With DFT-PBEsol, we obtain for AlTaO$_4$ (aluminum tantalum oxide) [Cmc2$_1$] ((001) plane strained biaxially by +0.75%) a volume of 11.9 Å³/atom. In the lab, unstrained AlTaO4 (C2/m) shows a volume of 11.73 Å³/atom (diffraction). Calculations on Zr$_2$TiSnTe$_8$ (zirconium titanium tin telluride) [P2/m] (uniaxial [100] strain of +3%, laterally clamped) with DFT (LDA) yield a density of states within about 0.4 eV of the Fermi level of 0.444 states/eV per atom, an energy relative to the unstrained cell of 2.947 meV/atom and a uniaxial stress, positive in tension of 1.081 GPa. With DFT-r2SCAN, we obtain for ordered Zr$_{0.5}$Ti$_{0.5}$O$_2$ [Pmn2$_1$] ((001) plane strained biaxially by +2%) a mean electron effective mass of 0.98 m_e. Calculations on ordered Mo$_{0.75}$W$_{0.25}$S$_2$ [Pmm2] ((010) plane strained biaxially by -1.6%) with CHGNet 0.3.0+D3(BJ) (machine-learned potential) yield an energy relative to the unstrained cell of 6.399 meV/atom and a mean in-plane stress, positive in tension of -3.561 GPa. Calculations on Hf2V3N5 [R-3m] with DFT-PBEsol yield a density of states within about 0.2 eV of the Fermi level of 0.667 states/eV per atom. Calculations on ScAlO$_3$ (scandium aluminum oxide) [R32] ((10$\bar{1}$0) plane strained biaxially by +1.5%) with PET-OMAD-S (machine-learned potential) yield a volume of 10.2 Å³/atom. Experiment gives unstrained ScAlO3 (Pnma) a volume of 9.30 Å³/atom (293 K, diffraction). Calculations on cubic HfPbO$_3$ with DFT-PBE yield a volume of 14.5 Å³/atom. In experiments on HfPbO3 (Pbam), the volume is 13.97 Å³/atom (diffraction). With DFT-PBEsol, we obtain for LaAgOS [P3m1] (+2.4% uniaxial strain along [1-100]) a volume of 21.4 Å³/atom. When unstrained LaAgOS (P4/nmm) is measured, the volume is 18.74 Å³/atom (diffraction). Calculations on NbW$_2$PdSi$_5$ (niobium tungsten palladium silicide) [Cm] with DFT-r2SCAN yield a mean distance from the Pd site to its 10 nearest neighbours of 2.792 Å. Calculations on HfZr$_2$SnSe$_8$ (hafnium zirconium tin selenide) [Cm] with r2SCAN+D3(BJ) yield a volume of 25.8 Å³/atom. Calculations on ordered Sc$_{0.5}$In$_{0.125}$Al$_{0.25}$Ga$_{0.125}$N [P2/m] (under uniaxial strain of +1% in the [010] direction) with PET-MAD-S 1.6+D3(BJ) (machine-learned potential) yield a volume of 10.5 Å³/atom. Calculations on ordered PbS$_{0.25}$Se$_{0.25}$Te$_{0.5}$ [Fmmm] with DFT-PBE yield a density of 7.764 g/cm³, a mean distance to the nearest neighbour of 3.106 Å, a lattice constant a of 8.932 Å, a lattice constant b of 12.74 Å and a lattice constant c of 17.97 Å. Calculations on ZrSi$_5$C$_2$Ge$_4$ [Pm] with PET-MAD-S 1.6 (machine-learned potential) yield a volume of 17.1 Å³/atom. With DFT-PBE, we obtain for intermetallic LaNi$_2$ [Fd$\bar{3}$m] (fixed ZrNi$_2$ cell) a mean distance to the nearest neighbour of 2.606 Å and a mean distance from the La site to its 16 nearest neighbours of 2.922 Å. With DFT-r2SCAN, we obtain for TiMoN (titanium molybdenum nitride) [F222] a computed band gap of 0.00 eV. With DFT (LDA), we obtain for WSiC$_2$ [P$\bar{4}$m2] a volume of 11.4 Å³/atom. Calculations on CdI2-type HfSe$_2$ with PBE+D3(BJ) yield a volume of 24.2 Å³/atom. Calculations on Cd$_2$EuPSb [P3m1] with MACE-MPA-0 (machine-learned potential) yield a bulk modulus of 46 GPa. Calculations on ordered Ba$_{0.5}$Sr$_{0.5}$RuO$_3$ [Amm2] ((100) plane strained biaxially by +1.5%) with DFT-PBE yield a longest distance from O to its first shell of neighbours of 2.094 Å and a strain normal to the (100) plane of -0.836 %. Calculations on HfTi3Si4 [Pm] with DFT-PBEsol yield a volume of 15.1 Å³/atom. With DFT-r2SCAN, we obtain for Hf$_3$Nb$_2$N$_5$ (hafnium niobium nitride) [R$\bar{3}$m] (at 12 GPa) a change in volume of -3.627 %. Calculations on zinc-blende HgSe [F$\bar{4}$3m] with DFT-r2SCAN yield a bulk modulus of 50 GPa. In the lab, it shows a bulk modulus of 50 GPa (zincblende). With DFT-r2SCAN, we obtain for InCuO (indium copper oxide) [Cmme] a volume of 17.8 Å³/atom. With DFT-PBEsol, we obtain for rock-salt BiY a density of 8.156 g/cm³, a mean distance to the nearest neighbour of 3.118 Å, a lattice constant a of 6.237 Å and a mean distance from the Bi site to its 6 nearest neighbours of 3.118 Å. When BiY (Fm-3m) is measured, a = 6.256 Å (NaCl type).